Crystal	Space group	Case	expt.	Method	Remark	Result
NaCl	Fm-3m	on the lattice of NaBr	unstrained NaCl (Fm-3m): refractive index 1.53 (yellow light); unstrained NaCl (NaCl structure, Fm-3m): electronic permittivity 2.25 (square of refractive index)	PBE+D3	-	mean electronic relative permittivity 2.376; long-wavelength refractive index (mean over directions) 1.542; birefringence (extraordinary less ordinary index) 0.000
rock-salt TaC	Fm-3m	-	-	r2SCAN	-	density of states within about 0.2 eV of the Fermi level 0.304 states/eV per atom; mean Fermi velocity 9.998 10⁵ m/s
2H-SiC	P63mc	+0.75% biaxial strain in the (0001) plane	unstrained SiC (P63mc): volume 10.34 Å³/atom (diffraction)	GFN1-xTB (tight binding)	-	volume 11.5 Å³/atom
alumotantite (TaAlO4)	-	-3% equibiaxial strain in (100)	-	PBE	-	electron effective mass 0.92 m_e
ZrPbO3	Amm2	+1.5% equibiaxial strain in (100)	ZrPbO3 (Amm2): a = 4.134, b = 5.89, c = 5.897 Å (diffraction, on the paper's own axes); unstrained ZrPbO3 (Pbam): density 8.3 g/cm³	PBEsol	-	lattice constant a 4.071 Å; lattice constant b 5.949 Å; lattice constant c 6.087 Å; density 7.804 g/cm³; mean distance to the nearest neighbour 2.092 Å; shortest distance from Pb to its first shell of neighbours 2.336 Å
PbO	-	2D slab, uniaxially strained by +1% along a shortest lattice vector	-	PBEsol	without LO-TO splitting	highest zone-center phonon 514 cm-1
NbKO3	Amm2	-	-	GW (G₀W₀@PBE)	-	calculated band gap 3.18 eV
w-BN	P6_3mc	+3% equibiaxial strain in (0001)	unstrained BN (F-43m): volume 5.91 Å³/atom (diffraction)	r2SCAN	-	volume 6.2 Å³/atom